Computed values

HfZrSi2O8 (space group I-4m2)
functional: PET-MAD-S 1.6 (machine-learned potential)
atomic volume: 10.9 Å^3/atom

SnGeBi4Te8, sheet
functional: revTPSS
ionization potential (IP): 4.98 eV

Li$_2$PbNb$_2$O$_7$ (space group I4/mmm)
functional: DFT-PBEsol
orientationally averaged effective hole mass (harmonic average): 1.021 m0

Ti$_2$SiGe$_3$ (space group C222), -1% biaxial strain in the (001) plane
functional: MACE-MPA-0 (machine-learned potential)
E$_{strain}$: 2.723 meV/atom
half-trace of the in-plane stress tensor (compression negative): -2.868 GPa

SbNbP2Cl2 (space group P3m1)
functional: PBE+D3(BJ)
atomic volume: 21.4 Å^3/atom

K2NiF4-type Rb$_2$MnF$_4$
functional: DFT-PBEsol
calculated bandgap: 2.21 eV

rock-salt InN, on the lattice of HfN
functional: DFT-PBE
B$_0$: 265 GPa
experiment: unstrained InN (Fm-3m): bulk modulus 170 GPa

spinel Lu$_2$CdSe$_4$, +0.5% biaxial strain in the (110) plane
functional: DFT-PBEsol
atomic volume: 26.9 Å^3/atom

Cu4SnSiO8 (space group P2/m), +3% biaxial strain in the (001) plane
functional: DFT-PBE
remark: doubtful: the average over energy may be far from the value at the Fermi level itself, and can even change the other way
density of states N(E) averaged over approximately E$_F$ ± 0.4 eV: 0.573 states/eV per atom

CuIn$_2$Sn$_2$ (space group C2/c), +0.5% biaxial strain in the (100) plane
functional: DFT-PBEsol
atomic volume: 23.0 Å^3/atom

BaSrZr$_2$O$_6$ (space group P4/mmm), -4.5% biaxial strain in the (001) plane
functional: DFT (LDA)
remark: doubtful
orientationally averaged effective hole mass (harmonic average): 1.171 m0

Sn$_2$Ge$_2$SSe$_3$ (space group Pm)
functional: GW (G₀W₀@PBE)
calculated minimum direct energy gap: 1.101 eV

PtTe$_2$, two-dimensional crystal, +2.25% uniaxial strain along a shortest lattice vector
functional: DFT-PBE
average nearest-neighbour interatomic distance: 2.712 Å
separation of the outermost nuclei along the surface normal: 2.763 Å
shortest bond length from Te to its first coordination sphere: 2.712 Å
largest Te–ligand distance in the first coordination shell: 2.730 Å
lateral strain ε$_{lat}$ (in-plane): -0.613 %

In4Al2N3As3 (space group Pmm2)
functional: DFT-PBE
density of states N(E) averaged over approximately E$_F$ ± 0.4 eV: 0.167 states/eV per atom

AlB$_5$N$_6$ (space group Cm), +2.4% biaxial strain in the (001) plane, other dimensions held
functional: MACE-MPA-0 (machine-learned potential)
E$_{strain}$: 18.90 meV/atom
half-trace of the in-plane stress tensor (compression negative): 17.93 GPa

Ca$_6$TiO$_8$ (space group Fm$\bar{3}$m)
functional: DFT-PBE
calculated bandgap: 3.46 eV

GaAl2N3 (space group P3m1)
functional: DFT-r2SCAN
remark: without LO-TO splitting
highest Γ-point phonon frequency: 796 cm^-1

Cd$_2$Zn$_2$S$_3$Se (space group Cm)
functional: RPBE
calculated minimum direct energy gap: 1.501 eV

TaNbC$_2$ (space group P$\bar{6}$m2), P-6m2 order with 62% unlike pairs
functional: PET-OMAD-S (machine-learned potential)
heat of formation: -0.26 eV per atom

TaW2 (space group Fmmm)
functional: PW91
density of states N(E) averaged over approximately E$_F$ ± 0.2 eV: 0.443 states/eV per atom
mean Fermi velocity ⟨v$_F$⟩: 7.901 10⁵ m/s

Li$_2$TaNbO$_6$ (space group R3), at 6 GPa
functional: DFT-PBEsol
cell length a: 5.054 Å
unit cell dimension c: 13.64 Å
theoretical density: 6.335 g/cc
average nearest-neighbour interatomic distance: 1.914 Å
shortest bond length from Nb to its first coordination sphere: 1.892 Å
largest Nb–ligand distance in the first coordination shell: 2.063 Å

Ni$_3$Hg$_2$Ga (space group P4/mmm)
functional: PET-OMat-S (machine-learned potential)
atomic volume: 14.6 Å^3/atom

FeNiCdZn (space group Pmm2)
functional: DFT-PBE
density of states N(E) averaged over approximately E$_F$ ± 0.2 eV: 0.621 states/eV per atom
mean Fermi velocity ⟨v$_F$⟩: 3.475 10⁵ m/s
spin polarization ratio near the Fermi energy: -48.61 %
highest spin magnetic moment among all atomic sites: 2.665 μ_B

NbS$_2$, two-dimensional crystal
functional: GFN1-xTB (tight binding)
remark: without LO-TO splitting
highest Γ-point phonon frequency: 349 cm^-1

KNaTe (space group Pnma), on the lattice of KNaSe
functional: DFT-PBEsol
total (electronic + ionic) dielectric constant: 6.9

HfMoN$_2$ (space group P$\bar{6}$m2), -2% biaxial strain in the (0001) plane
functional: DFT-PBE
density of states N(E) averaged over approximately E$_F$ ± 0.2 eV: 0.576 states/eV per atom
E$_{strain}$: 13.21 meV/atom
half-trace of the in-plane stress tensor (compression negative): -9.855 GPa

Cd$_4$MgSe$_5$ (space group I$\bar{4}$m2)
functional: WC
remark: doubtful: it includes the strain energy of another functional's geometry
heat of formation: -0.71 eV per atom

Ge$_4$S$_2$SeTe (space group Cm), -1.5% uniaxial strain along [001]
functional: RPBE
remark: doubtful: it relaxed to a cell whose proportions differ from the given one's by over 8%
calculated minimum direct energy gap: 0.822 eV

Tl$_2$MgZnH$_6$ (space group Fm$\bar{3}$m), +2.4% biaxial strain in the (110) plane
functional: WC
remark: doubtful
orientationally averaged effective hole mass (harmonic average): 0.490 m0

SrCa3Si8 (space group C222), -2.4% uniaxial strain along [010]
functional: PET-OMat-S (machine-learned potential)
atomic volume: 21.3 Å^3/atom

defect chalcopyrite CdIn$_2$Te$_4$, +0.8% uniaxial strain along [001]
functional: DFT-PBEsol
lowest optical-branch frequency at the BZ center (negative for an imaginary mode): 45.13 cm^-1

Fe$_2$CoPd (space group P4/mmm), -3% biaxial strain in the (001) plane
functional: PET-OMat-S (machine-learned potential)
atomic volume: 12.5 Å^3/atom